DFT results

ScTaP<sub>2</sub>Cl<sub>2</sub> (R-3m, no. 166) by PBE => mass density 5.215 g/cm³, ⟨d<sub>NN</sub>⟩ 2.558 Å, unit-cell parameter a 4.752 Å, unit-cell edge length c 17.52 Å, mean distance d<sub>avg</sub> of the 8 nearest atoms from the Sc site 2.765 Å
rock-salt GaAs (Fm-3m) by PBEsol => density of states N(E) averaged over approximately E<sub>F</sub> ± 0.2 eV 0.547 states/eV per atom, mean magnitude of the group velocity on the Fermi surface 9.818 10⁵ m/s, G<sub>H</sub> 23.95 GPa, E<sub>VRH</sub> 65.36 GPa, energy relative to wurtzite 239.2 meV atom⁻¹ [experiment: GaAs (F-43m): Young's modulus 117 GPa; GaAs (zincblende, F-43m): shear modulus 48.8 GPa (isotropic polycrystal average)]
Ge2Si (C2/m), +1% biaxial strain in the (010) plane by PET-OMAD-S (machine-learned potential) => mean atomic volume 22.0 Å^3/atom
Ta3SnTe6 (P63/mcm) by PBEsol => mass density 8.365 g/cm³, ⟨d<sub>NN</sub>⟩ 2.807 Å, unit-cell parameter a 6.372 Å, unit-cell edge length c 16.11 Å, mean distance d<sub>avg</sub> of the 3 nearest atoms from the Te site 2.781 Å
barium titanium tin oxide (Ba<sub>2</sub>TiSnO<sub>6</sub>) (Amm2, no. 38), +0.8% uniaxial strain along [100] by PBEsol => strain energy per atom 0.557 meV atom⁻¹, uniaxial stress (+ tensile, − compressive) 1.810 GPa
potassium lanthanum hafnium oxide (KLaHf<sub>2</sub>O<sub>6</sub>) (P4/mmm, no. 123) by PBEsol => mean atomic volume 13.6 Å^3/atom
tantalum vanadium nitride (Ta<sub>4</sub>VN<sub>5</sub>) (P-6m2, no. 187) by PET-OMat-S (machine-learned potential) => C<sub>44</sub> 175.1 GPa, ν<sub>VRH</sub> 0.236, polycrystalline P-wave velocity 6.792 km s⁻¹, transverse wave speed c<sub>T</sub> in a polycrystalline solid 3.991 km s⁻¹, θ<sub>D</sub> from the mean sound velocity 600.8 K
yttrium scandium indium nitride (YSc<sub>4</sub>InN<sub>6</sub>) (Cm, no. 8) by PET-OMAD-S (machine-learned potential) => ΔH<sub>f</sub> -1.65 eV/atom
magnesium zinc oxide (MgZn<sub>3</sub>O<sub>4</sub>) (Cm, no. 8) by r²SCAN => theoretical band gap 1.82 eV [experiment: Mg0.25Zn0.75O (alloy, wurtzite, P63mc): band gap 3.8 eV (film, 300 K, optical absorption)]
intermetallic Ru<sub>2</sub>NiCu<sub>3</sub> (P-3m1, no. 164) by MACE-MPA-0 (machine-learned potential) => mean atomic volume 12.6 Å^3/atom
Na2LiCo3O6 (C2/m), -1.5% biaxial strain in the (001) plane by PBE => distance from oxygen to the furthest atom in its first coordination sphere 1.979 Å, lattice strain perpendicular to the (001) planes 1.327 %
magnesium scandium gallium oxide (MgScGaO<sub>4</sub>) (R3m, no. 160), +0.5% uniaxial strain along [0001] by MACE-MPA-0+D3(BJ) (machine-learned potential) => mean atomic volume 11.4 Å^3/atom
NaSi2N3 (Cmc21), -0.8% uniaxial strain along [010] by PBEsol+D3 => theoretical E<sub>g</sub>^dir 4.366 eV
intermetallic MnFe<sub>5</sub> (P2/m, no. 10), -0.5% biaxial strain in the (010) plane by MEAM (force field) => mean atomic volume 11.7 Å^3/atom
Pb2BiNbO6 (Amm2), -1% biaxial strain in the (010) plane by HSE06@PBE => theoretical band gap 2.67 eV
FeCoPt2 (Cmmm), +3% shear strain between [001] and [010] by r²SCAN => ⟨d<sub>NN</sub>⟩ 2.634 Å, shortest Fe nearest-neighbour distance 2.640 Å, distance from iron to the furthest atom in its first coordination sphere 2.726 Å